Simulation summary

As measured, unstrained PtSi (Pnma) has a volume of 14.95 Å³/atom (diffraction). According to MACE-MPA-0 (machine-learned potential), orthorhombic PtSi (under biaxial strain of -1.5% in the (010) plane) has a cell volume per atom of 15.0 Å3/atom.

According to revPBE, NiPdSi₂ (space group P2₁/m, monoclinic) has an average DOS within approximately ±0.4 eV of the Fermi level of 0.285 states/eV per atom.

According to HSE06@PBE, GeO₆Si₂ (space group C2, monoclinic) (under biaxial strain of +1% in the (001) plane) has a computed energy band gap of 6.45 eV.

According to GGA-PBEsol, FeVO4 (space group F222) has a net magnetic moment μ of 0.00 Bohr magnetons per atom.

As measured, HfV2 (Fd-3m) has a volume of 16.87 Å³/atom (diffraction). According to PET-OMat-S (machine-learned potential), cubic Laves phase HfV₂ has a cell volume per atom of 16.3 Å3/atom.

According to LAK, YScN2 (space group Cm) (remark: doubtful: it includes the strain energy of another functional's geometry) has an enthalpy of formation of -1.94 eV per atom.

At the PET-OMat-S (machine-learned potential) level, IrNiPd₂Si₄ (space group Pm, monoclinic) shows a polycrystalline shear modulus in the Voigt-Reuss-Hill approximation of 70.14 GPa and a Hill-averaged Young's modulus of 184.0 GPa.

At the r²SCAN level, ZrTa2Ge2Si4 (space group C2) shows an average DOS within approximately ±0.2 eV of the Fermi level of 0.216 states/eV per atom.

According to GGA-PBE, α-cristobalite O₂Si has an E − E(P1) of -35.61 meV atom⁻¹.

According to GGA-PBE, Mo₃ReS₈ (space group Imm2, orthorhombic) (+1.8% shear deformation between [001] and [010]) has an average DOS within approximately ±0.4 eV of the Fermi level of 0.238 states/eV per atom.

At the PBE+D3(BJ) level, ordered Sn₀.₅Ge₀.₅S₀.₂₅Se₁.₇₅ (space group Cm, monoclinic) (under uniaxial strain of +1% in the [001] direction) shows a cell volume per atom of 23.6 Å3/atom.

According to GGA-PBE, Al3N2P (space group P3m1) has a lowest ω_opt(Γ) (< 0 if imaginary) of 119.3 cm^-1.